DFT results

[DFT-r2SCAN] cubic potassium fluoride (space group Fm-3m), pressurized to 2.5 GPa (remark: doubtful): hole effective mass (harmonic mean over directions) = 2.683 m_0
[DFT-PBEsol] La2Si2O7 (space group Fd-3m) (remark: doubtful): hole effective mass (harmonic mean over directions) = 0.797 m_0
[r2SCAN+rVV10] orthorhombic germanium monoxide (space group Cmce): hole effective mass (harmonic mean over directions) = 0.965 m_0
[DFT-PBE] trigonal GeSi3 (space group P3m1), pressurized to 2 GPa: hole effective mass (harmonic mean over directions) = 0.212 m_0
[r2SCAN+D3(BJ)-ATM] orthorhombic SnHfO4 (space group Pmma): hole effective mass (harmonic mean over directions) = 4.014 m_0
[DFT-PBE] orthorhombic ZrPbSc2O6 (space group Pmn21), under uniaxial strain of +4.5% in the [100] direction: hole effective mass (harmonic mean over directions) = 2.362 m_0, strain energy Es = 10.73 meV atom⁻¹, σ (uniaxial, tension positive) = 5.923 GPa
[DFT-PBEsol] wurtzite AlN (space group P63mc), +1.2% shear strain between [0001] and [11-20]: hole effective mass (harmonic mean over directions) = 0.629 m_0, strain energy Es = 0.508 meV atom⁻¹, shear stress = 1.290 GPa
[DFT (LDA)] cubic Sc2ZnO4 (space group Fd-3m): hole effective mass (harmonic mean over directions) = 0.936 m_0
[PBE+D3(BJ)] monoclinic ZrHfCl8 (space group P2), biaxially strained by +1.5% in the (001) plane, cell otherwise fixed (remark: doubtful): hole effective mass (harmonic mean over directions) = 2.237 m_0
[SCAN] In3Ga2Al3N8 (space group Pm): hole effective mass (harmonic mean over directions) = 0.518 m_0
[DFT-PBE] cubic cesium lead bromide (space group Pm-3m), under uniaxial strain of -1.6% in the [111] direction: hole effective mass (harmonic mean over directions) = 0.179 m_0, strain energy Es = 0.424 meV atom⁻¹, σ (uniaxial, tension positive) = -0.196 GPa; vs experiment: unstrained CsPbBr3 (Pnma): hole mass 0.24 m_e (single crystal, angle-resolved photoelectron spectroscopy)
[BLYP+D3] hexagonal cadmium sulfide (space group P63mc): hole effective mass (harmonic mean over directions) = 0.318 m_0; vs experiment: CdS (wurtzite, P63mc): hole mass 0.8 m_e